{"formula": "Hg3S2Te", "sg": "No. 5", "case": "Se_S, substitution level 1/8", "xc": "HSE06@PBE", "calculated max. energy gap near EF [eV]": 1.075, "calculated occupied-unoccupied gap [eV]": 1.075}
{"formula": "Ga5ScN6", "sg": "No. 146", "xc": "DFT (PBE)", "calculated max. energy gap near EF [eV]": 2.315, "calculated occupied-unoccupied gap [eV]": 2.315}
{"formula": "Ga2AlAs3", "sg": "No. 4", "case": "Si_As (next to 3 Al and 1 Ga), substitution level 1/12", "xc": "DFT (PBEsol)", "calculated max. energy gap near EF [eV]": 0.648, "calculated occupied-unoccupied gap [eV]": 0.000}
{"formula": "Ge3Si3N8", "sg": "No. 174", "xc": "DFT (r2SCAN)", "calculated max. energy gap near EF [eV]": 3.491, "calculated occupied-unoccupied gap [eV]": 3.491}
{"formula": "InAlN2", "sg": "No. 166", "case": "-0.5% biaxial strain in the (0001) plane, indexed on the ordered cell", "xc": "PBE+D3(BJ)", "calculated max. energy gap near EF [eV]": 2.043, "calculated occupied-unoccupied gap [eV]": 2.043, "experiment": "Al0.5In0.5N (alloy, wurtzite, P63mc): optical gap 2.56 eV (film, sputtered on sapphire, degenerate n-type 10^20-10^21 cm-3, Burstein-Moss shifted)"}
{"formula": "Ga2AlN3", "sg": "No. 44", "case": "neutral O_i, supercell of 30 atoms", "xc": "HSE06@PBE", "calculated max. energy gap near EF [eV]": 3.801, "calculated occupied-unoccupied gap [eV]": 3.801, "experiment": "Ga2AlN3 (alloy, P63mc): band gap 4.09 eV (film, photoluminescence peak)"}
{"formula": "GeSi2N4", "sg": "No. 11", "xc": "HSE06@PBE", "calculated max. energy gap near EF [eV]": 5.097, "calculated occupied-unoccupied gap [eV]": 5.097}
{"formula": "Li2NbAsO6", "sg": "R3", "case": "Mo substituting for Nb, 1 in 4", "xc": "HSE06@PBE", "calculated max. energy gap near EF [eV]": 2.906, "calculated occupied-unoccupied gap [eV]": 1.577, "largest on-site spin moment [μ_B]": 0.626}
{"formula": "H4NF phase I", "case": "Si_N, substitution level 1/6", "xc": "DFT-LDA", "calculated max. energy gap near EF [eV]": 4.561, "calculated occupied-unoccupied gap [eV]": 0.000}
{"formula": "WMoO6", "sg": "No. 129", "xc": "B3LYP", "calculated max. energy gap near EF [eV]": 1.618, "calculated occupied-unoccupied gap [eV]": 1.618}
{"formula": "LaN3O6", "sg": "R3m", "xc": "hybrid DFT (HSE06)", "calculated max. energy gap near EF [eV]": 4.133, "calculated occupied-unoccupied gap [eV]": 4.133}
{"formula": "InGa2As3", "sg": "Cm", "case": "neutral In vacancy, 30-atom cell", "xc": "SCAN", "calculated max. energy gap near EF [eV]": 0.471, "calculated occupied-unoccupied gap [eV]": 0.000}
{"formula": "MgPb3O4", "sg": "No. 99", "case": "neutral Va_O (4-fold site), supercell of 32 atoms", "xc": "DFT-LDA", "calculated max. energy gap near EF [eV]": 0.948, "calculated occupied-unoccupied gap [eV]": 0.431}
{"formula": "aluminum thiophosphate", "sg": "No. 112", "case": "Sn_Al, substitution level 1/4", "xc": "r2SCANh", "calculated max. energy gap near EF [eV]": 1.230, "calculated occupied-unoccupied gap [eV]": 0.869, "total spin moment per cell [μ_B]": 1, "largest on-site spin moment [μ_B]": 0.195}
{"formula": "HfNiSi", "sg": "No. 119", "case": "-0.75% biaxial strain in the (001) plane, indexed on the ordered cell", "xc": "DFT (PBE)", "calculated max. energy gap near EF [eV]": 0.654, "calculated occupied-unoccupied gap [eV]": 0.654}
{"formula": "GeSi2", "sg": "No. 164", "case": "neutral Si_Ge, biaxially strained by +1% in the (0001) plane ({111} in cubic notation), cell of 24 atoms", "xc": "hybrid DFT (HSE06)", "calculated max. energy gap near EF [eV]": 1.135, "calculated occupied-unoccupied gap [eV]": 1.135}
{"formula": "In3Al5N8", "sg": "No. 6", "case": "Ti_In (site 1 of 3), substitution level 1/6", "xc": "HSEsol", "calculated max. energy gap near EF [eV]": 2.283, "calculated occupied-unoccupied gap [eV]": 0.397, "total spin moment per cell [μ_B]": 1, "largest on-site spin moment [μ_B]": 0.660}
{"formula": "GeSi3", "sg": "No. 115", "xc": "DFT-LDA", "calculated max. energy gap near EF [eV]": 0.328, "calculated occupied-unoccupied gap [eV]": 0.328}
{"formula": "InAl3As4", "sg": "P-4m2", "case": "neutral Al vacancy (site 2 of 2), 32-atom cell", "xc": "DFT (PBE)", "calculated max. energy gap near EF [eV]": 0.827, "calculated occupied-unoccupied gap [eV]": 0.000}
{"formula": "In3Al2P5", "sg": "No. 44", "xc": "DFT (PBE)", "calculated max. energy gap near EF [eV]": 1.181, "calculated occupied-unoccupied gap [eV]": 1.181, "experiment": "In3Al2P5 (alloy, P63mc): band gap 2.23 eV (nanostructure, 300 K, photoluminescence)"}
{"formula": "corundum-type indium(III) oxide", "sg": "No. 167", "case": "Ce_In, substitution level 1/12", "xc": "PBEsol0", "remark": "doubtful: the moment doesn't fit the electron count, so bands are partly filled on this k-mesh", "calculated max. energy gap near EF [eV]": 2.503, "calculated occupied-unoccupied gap [eV]": 0.000, "total spin moment per cell [μ_B]": 0.774, "largest on-site spin moment [μ_B]": 0.765, "experiment": "undoped In2O3 (corundum type, R-3c): band gap 3.0 eV (approximate)"}
{"formula": "zinc ferrite", "sg": "No. 141", "case": "neutral Fe_Zn, supercell of 28 atoms", "xc": "PBE0", "remark": "doubtful: the moment doesn't fit the electron count, so bands are partly filled on this k-mesh", "calculated max. energy gap near EF [eV]": 1.992, "calculated occupied-unoccupied gap [eV]": 0.000, "total spin moment per cell [μ_B]": 5, "largest on-site spin moment [μ_B]": 4.213, "experiment": "undoped ZnFe2O4 (Fd-3m): band gap 1.96 eV"}
{"formula": "SnGeSi2O8", "sg": "No. 71", "case": "neutral Va_O (next to 1 Ge, 1 Si and 1 Sn), supercell of 36 atoms", "xc": "HSE06@PBE", "calculated max. energy gap near EF [eV]": 3.359, "calculated occupied-unoccupied gap [eV]": 3.359}
{"formula": "K4HgP2", "sg": "R-3m", "case": "Rb substituting for K (10-fold site), 1 in 16", "xc": "DFT (PBEsol)", "calculated max. energy gap near EF [eV]": 0.970, "calculated occupied-unoccupied gap [eV]": 0.970}